First-principles data

When unstrained SiC (6-layer polytype, P63mc) is measured, the volume is 10.36 Å³/atom (diffraction). 6H-SiC (+1% uniaxial strain along [11-20]) was studied in MEAM (force field), where its cell volume per atom equals 10 Å³/atom. Within RPBE, W₂CoNi (Fm-3m) (at 6 GPa) (remark: doubtful) is found to have a density of states within about 0.2 eV of the Fermi energy of 1.521 states/eV per atom and an average Fermi velocity of 2.910 10⁵ m/s. In₃AlGa₂N₆ (P31m) (+3% uniaxial strain along [0001], other dimensions held) was studied in GFN1-xTB (tight binding), where its total energy per atom referenced to zero strain equals 6.471 meV/atom and its tension-positive uniaxial stress equals 4.534 GPa. YPbAsI₂ (P-6m2) was studied in DFT-LDA, where its theoretical minimum direct energy gap equals 0.620 eV. Experiment gives Ag (Fm-3m) a C44 of 46 GPa (cubic, single crystal, 298 K). Ag (Fm-3m) was studied in DFT (PBEsol), where its elastic stiffness constant C44 equals 53.52 GPa. Sn₂GeC (P-4m2) was studied in vdW-DF2, where its lowest Γ-point phonon frequency excluding acoustic modes (imaginary reported as negative) equals 68.34 1/cm. Within DFT-LDA, AgAs₂ (Pnnm) (remark: doubtful: it relaxed to a cell whose proportions differ from the given one's by over 8%) is found to have a θD from elastic constants of 189.2 K. Within DFT (PBEsol), MgNi₂P (Pnma) is found to have a cell volume per atom of 12 Å³/atom. LuNbO₄ (P2₁) was studied in DFT (PBE), where its conduction-band effective mass equals 1.78 m₀. Na₂O (Pnma) (+3% uniaxial strain along [100]) was studied in r2SCAN meta-GGA (remark: doubtful), where its orientationally averaged effective hole mass (harmonic average) equals 1.979 m₀. ScGaAs₂ (R-3m) was studied in PET-MAD-S 1.6 (machine-learned potential), where its cell volume per atom equals 20 Å³/atom. Within SevenNet-0 (machine-learned potential), CoRh (P-6m2) is found to have a cell volume per atom of 13 Å³/atom. Within DFT (PBEsol), TaW₂N₃ (R32) (+3% biaxial strain in the (0001) plane) is found to have a cell volume per atom of 11 Å³/atom. Within DFT (PBEsol), InGaAlSb3 (Imm2) (+2% biaxial strain in the (100) plane) is found to have a lowest Γ-point phonon frequency excluding acoustic modes (imaginary reported as negative) of 43.04 1/cm. Within DFT (PBE), Nb₂AsP (Pc) (+1.5% uniaxial strain along [010]) is found to have a cell volume per atom of 17 Å³/atom. Within DFT (PBE), MnHfO₃ (R-3) is found to have a volumetric mass density of 7.599 g/cm³, an average nearest-neighbor distance of 2.061 Å, a cell parameter a of 5.417 Å, a unit cell dimension c of 14.52 Å and a Hf-site bond length averaged over the 6 nearest neighbours of 2.103 Å. Within DFT (PBE), GeSnBr₂I₂ (R3m) (-2.4% uniaxial strain along [1-100]) is found to have a conduction-band effective mass of 0.36 m₀. CuAu-ordered Ga₂SbAs was studied in DFT-LDA, where its cell volume per atom equals 25 Å³/atom. In the lab, NiF2 (P42/mnm) shows a band gap of 9.0 eV. rutile-type NiF₂ was studied in DFT (PBE), where its theoretical minimum direct energy gap equals 1.669 eV. Within DFT (PBEsol), BaPbTi₂O₆ (P4/mmm) (-0.75% biaxial strain in the (001) plane) is found to have a total energy per atom referenced to zero strain of 1.643 meV/atom and a direction-averaged in-plane stress σip (positive for tension) of -2.743 GPa. Within DFT-LDA, Pt₃Au (Pm-3m) is found to have a cell volume per atom of 15 Å³/atom. Within MACE-MPA-0 (machine-learned potential), LuScTa₂O₈ (P2) is found to have a Voigt–Reuss–Hill shear modulus of 64.02 GPa and an aggregate Young's modulus Y (VRH) of 169.3 GPa. Within r2SCAN meta-GGA, B2 NiZn (-2.4% uniaxial strain along [001]) (remark: without LO-TO splitting) is found to have a highest-frequency Γ mode without LO–TO splitting of 251 1/cm. InAs (-1.2% biaxial strain in the (111) plane) was studied in GFN1-xTB (tight binding), where its lowest Γ-point phonon frequency excluding acoustic modes (imaginary reported as negative) equals 232.3 1/cm.